Computed values

Crystal; Symmetry; expt.; Method; B0 [GPa]
Al3Cd2Ag4; Amm2, no. 38; -; r²SCAN; 89
IrOs4; I4/m, no. 87; Ir0.2Os0.8 (alloy, P63/mmc): bulk modulus 420 GPa (synchrotron powder XRD in a diamond anvil cell); r²SCAN; 411
Mo3MnMgO8; P63mc, no. 186; -; r2SCAN+U; 168
BaCu3; R-3m; -; r²SCAN; 57
In2Ga3O10As; P-3, no. 147; -; r2SCAN+rVV10; 122
Al5LiAs4Se2; Pmc21, no. 26; -; r2SCAN+rVV10; 61
L21 AlFeCo2; -; -; r²SCAN; 205
RbY21Ni14Si14Cl14; P-6; -; r2SCAN+rVV10; 26
Al5GaSb4As2; P-4m2, no. 115; -; r2SCAN+rVV10; 63
Mg2SeS; P-4m2; -; r²SCAN; 54
HgOS; P21, no. 4; -; r2SCAN+rVV10; 32
Cu4BaAsS2; P4/mmm, no. 123; -; r²SCAN; 81
MgBeSi2C3; P63/mmc; -; r²SCAN; 186
Mg3Pt17Ga4; Pmmm; -; r²SCAN; 214
Y2CF2; P-3m1, no. 164; -; r²SCAN; 124
TcSn4Hg3Ag7LiTe8Se8; P1, no. 1; -; r2SCAN+rVV10; 35